- tetragonal NbWO4 (I-4m2, #119): PET-MAD-S 1.6 (machine-learned potential) elastic modulus C44 25.90 GPa, Poisson's ratio (Hill) 0.313, isotropic aggregate V_P 6.124 km s⁻¹, polycrystalline transverse sound velocity 3.195 km s⁻¹, Θ_D (elastic) 473.6 K
- BAlAsBi (P3m1): SevenNet-l3i5 (machine-learned potential) elastic modulus C44 20.98 GPa, Poisson's ratio (Hill) 0.277, isotropic aggregate V_P 3.852 km s⁻¹, polycrystalline transverse sound velocity 2.139 km s⁻¹, Θ_D (elastic) 250.5 K
- Hf3SSe5 (P3m1): PET-OMAD-S+D3(BJ) (machine-learned potential) elastic modulus C44 24.11 GPa, Poisson's ratio (Hill) 0.204
- MoSeTe (P-6m2): PET-MAD-S 1.6+D3(BJ) (machine-learned potential) elastic modulus C44 13.38 GPa
- InGa2SbAs2 (P3m1): PET-OMAD-S (machine-learned potential) elastic modulus C44 24.77 GPa
- Au (Fm-3m): PBE elastic modulus C44 36.94 GPa, Poisson's ratio (Hill) 0.422, isotropic aggregate V_P 2.982 km s⁻¹, polycrystalline transverse sound velocity 1.094 km s⁻¹, Θ_D (elastic) 140.3 K [experiment: C44 42.4 GPa (cubic, 298 K), Poisson's ratio 0.44 (polycrystal, 295 K), longitudinal speed of sound 3240 m/s, or 3.24 km/s (293 K, hard-drawn), transverse speed of sound 1.2 km/s (polycrystal, 295 K), Debye temperature 170 K (fcc)]
- cubic ZrAs (Fm-3m, #225): rSCAN elastic modulus C44 41.04 GPa, Poisson's ratio (Hill) 0.270, isotropic aggregate V_P 5.653 km s⁻¹, polycrystalline transverse sound velocity 3.175 km s⁻¹, Θ_D (elastic) 385.8 K
- trigonal Ga2AlSb3 (P3m1, #156): PET-MAD-S 1.6 (machine-learned potential) elastic modulus C44 24.00 GPa
- TiTe2 (P63/mmc): rev-vdW-DF2 elastic modulus C44 6.04 GPa, Poisson's ratio (Hill) 0.318
- cubic PtCoGe (F-43m, #216): PET-OMat-S (machine-learned potential) elastic modulus C44 35.73 GPa, Poisson's ratio (Hill) 0.376, isotropic aggregate V_P 4.373 km s⁻¹, polycrystalline transverse sound velocity 1.948 km s⁻¹, Θ_D (elastic) 264.1 K
- tetragonal MgCdZn2Te4 (P-4m2, #115): MACE-MPA-0 (machine-learned potential) elastic modulus C44 20.96 GPa, Poisson's ratio (Hill) 0.329, isotropic aggregate V_P 3.466 km s⁻¹, polycrystalline transverse sound velocity 1.750 km s⁻¹, Θ_D (elastic) 182.7 K
- Hf3ZrCN3 (I4mm): MACE-MPA-0 (machine-learned potential) elastic modulus C44 146.2 GPa, Poisson's ratio (Hill) 0.254, isotropic aggregate V_P 6.572 km s⁻¹, polycrystalline transverse sound velocity 3.773 km s⁻¹, Θ_D (elastic) 546.2 K